[PBE0@PBE] h-BN in No. 194, -3% uniaxial strain along [11-20], other dimensions held (remark: doubtful: the step to a band edge, which was taken from another method's bands, may not hold here): calculated lowest direct band-gap energy E_dir = 5.676 eV; vs experiment: BN (hexagonal layered, P63/mmc): smallest direct gap = 6.36 eV (film, 300 K, photocurrent excitation spectroscopy)
[DFT-LDA] sodium sulfide (Na2S) in No. 194: calculated lowest direct band-gap energy E_dir = 1.668 eV
[HSE] zirconium tin sulfide (ZrSnS4), nanosheet, on the lattice of ZrSnSe4: calculated lowest direct band-gap energy E_dir = 1.621 eV
[PBE0@PBE] alpha-quartz GeO2: calculated lowest direct band-gap energy E_dir = 6.133 eV; vs experiment: band gap = 6.6 eV (hexagonal, quartz type)
[vdW-DF-C09] BiSbTe3 in No. 160, -2.25% biaxial strain in the (0001) plane: calculated lowest direct band-gap energy E_dir = 0.268 eV
[GGA-PBE] chalcopyrite MgSnAs2: calculated lowest direct band-gap energy E_dir = 0.387 eV
[HSE06@PBE] calcium lead zirconium oxide (CaPbZr2O6) in No. 38, at 16 GPa: calculated lowest direct band-gap energy E_dir = 4.040 eV
[GGA-PBEsol] KNbO2S in No. 99, +4.5% biaxial strain in the (001) plane: calculated lowest direct band-gap energy E_dir = 1.915 eV
[HSE06@PBE] CaZnAsI in Pmm2: calculated lowest direct band-gap energy E_dir = 2.351 eV
[GW (G0W0 from PBE)] tungsten oxide (WO3) in No. 129, -3% biaxial strain in the (001) plane: calculated lowest direct band-gap energy E_dir = 1.247 eV; vs experiment: unstrained WO3 (P21/c): smallest direct gap = 3.5 eV (direct optical gap, photoelectrochemical)
[LDA+U] LaCuOS in No. 129: calculated lowest direct band-gap energy E_dir = 2.046 eV; vs experiment: band gap = 3.1 eV (298 K)
[r²SCAN] TiSi6C7 in No. 160, +0.75% biaxial strain in the (0001) plane: calculated lowest direct band-gap energy E_dir = 1.704 eV
[PBE0@PBE] wurtzite MgO in No. 186: calculated lowest direct band-gap energy E_dir = 5.875 eV; vs experiment: MgO (rock-salt, Fm-3m): band gap = 7.8 eV (approximate)
[rSCAN] ordered Cd0.5Zn0.5Se in No. 156: calculated lowest direct band-gap energy E_dir = 1.248 eV; vs experiment: Cd0.5Zn0.5Se (alloy, F-43m): band gap = 2.1 eV (experimental value quoted from Adachi's 2009 compilation)
[HSE] lutetium indium gallium oxide (LuInGa2O6) in No. 164: calculated lowest direct band-gap energy E_dir = 3.869 eV
[r²SCANh] tin oxide (SnO2) in No. 180, at 6 GPa: calculated lowest direct band-gap energy E_dir = 3.167 eV; vs experiment: SnO2 (P42/mnm) at ambient pressure: band gap = 3.5 eV (approximate)